| Crystal | Symmetry | Case | observed | Functional | Remark | Result |
|---|---|---|---|---|---|---|
| spinel CdGa2O4 | Fd-3m | +2% uniaxial strain along [110] | - | PET-MAD-S 1.6 (machine-learned potential) | - | energy relative to the unstrained cell 2.031 meV/atom; uniaxial stress, positive in tension 2.895 GPa |
| fcc titanium | - | - | Ti (P63/mmc): shear modulus = 44.8 GPa (polycrystal, 298 K), Young's modulus = 110 GPa (annealed), longitudinal speed of sound = 6.1 km/s (isotropic), transverse speed of sound = 3.1 km/s (iodide titanium crystal bar); Ti (α (hcp), P63/mmc): Poisson's ratio = 0.33 (293 K) | GFN1-xTB (tight binding) | - | shear modulus (Hill average) 60.70 GPa; Young's modulus (Hill average) 160.7 GPa; energy relative to the P6/mmm structure -165.6 meV/atom; Poisson's ratio (Hill average) 0.324; longitudinal speed of sound in a polycrystal 7.333 km/s; transverse speed of sound in a polycrystal 3.745 km/s |
| Zr3Fe4Sb2 | P-62m | +3% uniaxial strain along [11-20] | - | DFT-PBE | doubtful: the average over energy may be far from the value at the Fermi level itself, and can even change the other way | density of states within about 0.2 eV of the Fermi level 0.805 states/eV per atom |
| tetragonal SbNiO₃ | #99 | at the lattice parameters of SbMnO₃ | - | rev-vdW-DF2 | - | magnetic moment 0.0 μB/atom |
| Al2ScInN4 | P2/m | +0.8% uniaxial strain along [001] | - | DFT (r2SCAN) | doubtful | hole mass (harmonic mean over directions) 0.576 m_e |
| monoclinic Ti₃VO₈ | #8 | (001) in-plane biaxial strain of +1%, no out-of-plane cell relaxation | - | DFT-PBE | - | largest spin moment on one atom 0.703 μB; energy relative to the unstrained cell 2.547 meV/atom; mean in-plane stress, positive in tension 3.543 GPa |
| tetragonal ZrTiNbN₃ | #107 | - | - | r2SCAN+rVV10 | - | density of states within about 0.2 eV of the Fermi level 0.420 states/eV per atom |
| Mg3In2O5F2 | I4/mmm | - | - | SevenNet-l3i5 (machine-learned potential) | - | shear modulus (Hill average) 24.29 GPa; Young's modulus (Hill average) 68.35 GPa; elastic constant C11 178.4 GPa; elastic constant C12 129.8 GPa; elastic constant C13 81.80 GPa; elastic constant C33 165.7 GPa |
| GeScSb3S7 | P3m1 | - | - | r2SCAN+rVV10 | - | volume 23 Å³/atom |
| tetragonal aluminum orthoniobate | #115 | at 2 GPa | - | MACE-MPA-0 (machine-learned potential) | - | volume 10 Å³/atom |
| Ge | Ia-3 | - | Ge (Fd-3m): shear modulus = 54.8 GPa, Young's modulus = 128 GPa, microindentation hardness = 800 kgf/mm² (single crystal), longitudinal speed of sound = 5.18 km/s (293 K); Ge (cubic, Fd-3m): Poisson's ratio = 0.278 | PET-OMat-S (machine-learned potential) | - | shear modulus (Hill average) 33.55 GPa; Young's modulus (Hill average) 83.25 GPa; energy relative to the Cmcm structure 41.40 meV/atom; Poisson's ratio (Hill average) 0.241; Vickers hardness (empirical estimate) 5.066 GPa; longitudinal speed of sound in a polycrystal 4.214 km/s |
| Hf2WTiO8 | Pm | -2.4% biaxial strain in the (001) plane | - | PET-OMat-S (machine-learned potential) | - | volume 12 Å³/atom |
| tetragonal ScAlN₂ | #123 | at 6 GPa | - | PBE0 | - | calculated smallest direct gap 2.512 eV |
| orthorhombic Ca₂BiTaO₆ | #25 | - | - | rev-vdW-DF2 | - | hole mass (harmonic mean over directions) 1.242 m_e |
| Li2IrO3 | C2/m | +3% uniaxial strain along [001] | Li2IrO3 (Fddd): ordered moment = 0.47 μB (for Ir, for a moment that rotates on an ellipse, at 5.6 K, by neutron diffraction, on a powder) | vdW-DF-cx | - | largest spin moment on one atom 0.550 μB; energy relative to the unstrained cell 1.682 meV/atom; uniaxial stress, positive in tension 1.398 GPa |
| cubic Na₄Br₃Cl | #221 | at 1.5 GPa | - | GW (G0W0@PBEsol) | - | calculated band gap 7.1 eV |